crystal; space group; system; theory; remark; result; measured
CuZnCoFeS4; I-4, #82; -; r2SCAN+rVV10; -; "largest site-resolved magnetic moment 3.47 Bohr magnetons; spontaneous magnetization 0.16 T; FM stabilisation energy against the most favourable competing order -251 meV per magnetic atom"; -
MnNi4Al6; Immm; double counting: fixed, bands: pbesol, kelvin: 600; PBEsol+DMFT at 600 K with a fixed double counting; -; relative DMFT spectral weight of the magnetic ions at the poorer gap edge (taken as 0 for no gap or a gap set by a wide band) 0.00 %; -
Sc2CrCo3; P63/mmc, #194; -; rev-vdW-DF2; -; net spin moment 0.00 μB per atom; -
HgGa2S2; P-3m1; -; r2SCAN+rVV10; -; net spin moment 0.00 μB per atom; -
C21N (001); P-1, #2; -; DFT-r2SCAN; -; ionisation energy 3.70 eV; -
PtGaSi2; Cmce, #64; -; DFT-r2SCAN; -; "density 8.42 g/cm^3; energy relative to competing phases 200 meV atom⁻¹; cohesive energy E_c 4.69 eV/atom; D(E_F) 0.28 per eV per atom"; -
BaHfAl; Pnma, #62; -; DFT-r2SCAN; -; "density 6.28 g/cm^3; energy relative to competing phases 467 meV atom⁻¹; cohesive energy E_c 3.85 eV/atom; D(E_F) 0.39 per eV per atom"; -
AlPO4; C2/m, #12; -; DFT-HSE06; -; calculated bandgap 7.24 eV; AlPO4 (phase not stated): optical gap 8.1 eV
NbMnFeAl; F-43m; (311) surface; DFT-r2SCAN; -; γ_surf 2.26 J/m2; -
Sc9B; P-3m1, #164; -; DFT-r2SCAN; the magnetic order is undecided; net spin moment 0.54 μB per atom; -
AgTaSb2Te6; P21/m, #11; -; r2SCAN+rVV10; -; "density 7.25 g/cm^3; energy relative to competing phases 111 meV atom⁻¹; cohesive energy E_c 3.31 eV/atom; D(E_F) 0.34 per eV per atom"; -
CuMoTe2S6; P2, #3; -; r2SCAN+rVV10; -; formation energy per atom -0.18 eV/atom; -
ScRhCu2; P3; -; DFT-r2SCAN; -; volume 14.1 Å³/atom; -
LaGdO2; R-3m, #166; -; DFT-r2SCAN; -; "largest site-resolved magnetic moment 6.86 Bohr magnetons; spontaneous magnetization 0.00 T; abs(P(E_F)) 0.00 %; FM stabilisation energy against the most favourable competing order -9 meV per magnetic atom"; -
Y3MgSn2; Pnma; -; DFT-r2SCAN; -; volume 27.3 Å³/atom; -
polar orthorhombic ZrO2; -; -; DFT-HSE06; -; calculated bandgap 5.50 eV; ZrO2 (P21/c): band gap 5.5 eV
SrCa2BiN3; Cmmm, #65; -; DFT-r2SCAN; -; "density 4.87 g/cm^3; cohesive energy E_c 3.97 eV/atom; D(E_F) 0.313 per eV per atom"; -
SrNb; P-3m1, #164; -; DFT-r2SCAN; -; volume 39.6 Å³/atom; -
V4SiAs4; Pmc21; -; r2SCAN+rVV10; -; formation energy per atom -0.57 eV/atom; -
Mn2(NH3)(NH2)N; P-1, #2; -; r2SCAN+rVV10; -; volume 8.2 Å³/atom; -
CsNiO2; Cmce, #64; -; DFT-r2SCAN; -; calculated minimum direct band gap 0.80 eV; -
Sb2B9N9; P321; (10-12) surface; r2SCAN+rVV10; -; γ_surf 2.17 J/m2; -
MnFeRuO6 (10-12); P312, #149; -; r2SCAN+U; -; γ_surf 1.09 J/m2; -
Mn3Cu4Si; P-6m2, #187; -; DFT-r2SCAN; -; bulk modulus K 119 GPa; -
NiBBi; P4/nmm, #129; -; r2SCAN+rVV10; -; volume 15.9 Å³/atom; -
LaRhB; Pbam, #55; -; DFT-r2SCAN; -; net spin moment 0.00 μB per atom; -
Zn3CoTe5; Pm, #6; -; r2SCAN+rVV10; the magnetic order is undecided; net spin moment 0.01 μB per atom; -
Ba2Mn2O5; P1, #1; -; DFT-r2SCAN; -; "density 5.83 g/cm^3; cohesive energy E_c 5.29 eV/atom"; -
Cs2KLi2I5; C2/m, #12; -; diffusion Monte Carlo on cohesion (with LDA's fixed nodes, against r2SCAN); -; DMC correction to the cohesive energy 0.17 eV/atom; -
CoSnO4; P2/c, #13; -; r2SCAN+U+rVV10; -; net spin moment 0.00 μB per atom; -
Ba2Sb; I4/mmm, #139; -; DFT-r2SCAN; -; volume 43.7 Å³/atom; -
Cu5AuSn2; Pmm2, #25; -; DFT-r2SCAN; -; bulk modulus K 118 GPa; -